compound, space group, case, theory, remark, result, experiment
In2O8PV, Amm2, biaxially strained by +1.2% in the (001) plane, HSEsol, -, calculated bandgap energy 4.4 eV, -
PtNi2 intermetallic, Immm, under uniaxial strain of -3% in the [100] direction, optB86b-vdW, -, net magnetic moment μ 0.5 Bohr magnetons per atom, -
ordered Sn0.25Ge0.75Se, Cmmm, -, PET-OMAD-S (machine-learned potential), -, ΔHf -0.3 eV per atom, -
gamma-MgH2, Pbcn, started as Pbcn, HSE, -, calculated bandgap energy 4.7 eV, -
2H-Si0.5Ge0.5, -, under uniaxial strain of -2% in the [1-100] direction, r²SCAN, without LO-TO splitting, highest Γ-point phonon frequency 421 cm-1, "Si0.5Ge0.5 (diamond-type random alloy, Fd-3m): highest zone-centre phonon 490 cm⁻¹ (film, 300 K, Raman scattering)"
indium telluride InTe, -, "sheet, biaxially strained in plane by +0.5%", GLLB-SC, -, calculated minimum vertical band gap 2.227 eV, -
barium tantalum oxide BaTaO3, Pm-3m, -, SCAN, -, ΔHf -3.1 eV per atom, -
TaMnPtAl intermetallic, F-43m, -, DFT-LDA, -, electronic DOS in a window of about ±0.2 eV centered on the Fermi energy 0.926 states/eV per atom; Fermi-surface average of vF 2.540 10⁵ m/s; spin polarization around the Fermi energy 10.12 %; maximum spin magnetic moment on a single atom 0.225 Bohr magnetons, -
C5Ge9Si2, Pm, under 12 GPa pressure, optB88-vdW, -, average volume per atom 14 Å³/atom, -
LuNi2B2C, I4/mmm, +0.75% uniaxial strain along [110], GGA-PBEsol, -, mean strain normal to the load axis -0.185 %, -
AsBiF12Li2, P-1, -, GGA-PBE, -, ΔHf -2.3 eV per atom, -
lead oxide Pb6O, P-31c, biaxially strained by -2% in the (0001) plane, GGA-PBEsol, -, electronic DOS in a window of about ±0.4 eV centered on the Fermi energy 0.436 states/eV per atom; mean biaxial stress (tension positive) -1.209 GPa, -
copper aluminum gallium oxide Cu2AlGaO4, P-3m1, -, r²SCAN, -, K0 182 GPa, -
vanadium aluminum oxide VAlO3, R-3, -, LAK, -, net magnetic moment μ 0.4 Bohr magnetons per atom, -
yttrium titanium oxide YTiO3, Pm-3m, -, GGA-PBE, -, average volume per atom 12 Å³/atom, "YTiO3 (Pnma): volume 11.55 Å³/atom (293 K, diffraction)"
Mo2Se5Te3W2, P3m1, -, PBE+D3(BJ), -, calculated bandgap energy 0.3 eV, -
CoNiSeTe, -, sheet, revPBE, doubtful, E_vac − EF 4.2 eV, -
sodium titanium arsenide NaTiAs, P4/nmm, constrained to the NaMnAs lattice, PET-OMat-S (machine-learned potential), -, C11 78.91 GPa; C12 94.80 GPa; C13 55.09 GPa; C33 117.9 GPa; C44 21.49 GPa, -
delta-NTi, -, -, PBE+SOC, -, electronic DOS in a window of about ±0.2 eV centered on the Fermi energy 0.408 states/eV per atom; Fermi-surface average of vF 7.207 10⁵ m/s, -
Br4Cl4HfZr, P2, -, HSE06@PBE, -, calculated minimum vertical band gap 4.365 eV, -
SnSi3C2Ge2, P3m1, -, GFN1-xTB (tight binding), -, electronic DOS in a window of about ±0.2 eV centered on the Fermi energy 0.222 states/eV per atom; C11 189.2 GPa; C12 121.0 GPa; C13 25.12 GPa; C33 126.4 GPa; C44 -6.06 GPa, -
KLiTaNbO6, R3, -, GGA-PBEsol, -, electron effective mass 1.20 m0, -
TiHf2NbS8, Cmm2, -, DFT-LDA, -, electronic DOS in a window of about ±0.4 eV centered on the Fermi energy 0.431 states/eV per atom, -
lithium germanide Li9Ge4, P63/mmc, -, GGA-PBE, -, lattice parameter along the a axis 4.475 Å; lattice parameter c 23.80 Å; mass density 2.840 g/cc; average distance from each atom to its closest neighbor 2.604 Å; distance from germanium to the closest atom in its first coordination shell 2.415 Å; longest Ge–neighbour distance in the first coordination sphere 3.169 Å, "Li9Ge4 (Cmcm): density 2.71 g/cm³ (single crystal, X-ray density, X-ray diffraction)"
titanium oxide TiO, Pm-3m, -, r²SCAN, -, electronic DOS in a window of about ±0.2 eV centered on the Fermi energy 0.810 states/eV per atom, -
GeO6Si2, C222, under uniaxial strain of +2% in the [100] direction, GGA-PBE, -, lattice parameter along the a axis 5.301 Å; cell length b 9.112 Å; lattice parameter c 5.661 Å; mass density 2.730 g/cc; average distance from each atom to its closest neighbor 1.651 Å; mean strain normal to the load axis -0.709 %, -
ordered Sn0.5Si0.5C, P63mc, +1.5% shear deformation between [1-100] and [0001], DFT-LDA, -, direction-averaged hole mass mh (harmonic mean) 0.482 m0, -
Mg2O6SiTi, R3, -, GGA-PBE, -, direction-averaged hole mass mh (harmonic mean) 1.665 m0, -
lead zinc telluride PbZnTe2, R-3m, -, SevenNet-l3i5 (machine-learned potential), -, C11 44.35 GPa; C12 52.05 GPa; C13 30.87 GPa; C33 66.76 GPa; C44 -4.90 GPa, -
ScLuO3, R-3c, -, HSE06+D3(BJ), -, calculated minimum vertical band gap 4.751 eV, -
ordered In0.75Al0.25N, R-3m, -, B3LYP+D3(BJ)-ATM, -, calculated bandgap energy 2.3 eV, -
barium copper lead oxide BaCuPbO4, I4mm, -, GGA-PBE, doubtful: it includes the strain energy of another functional's geometry, ΔHf -1.2 eV per atom, -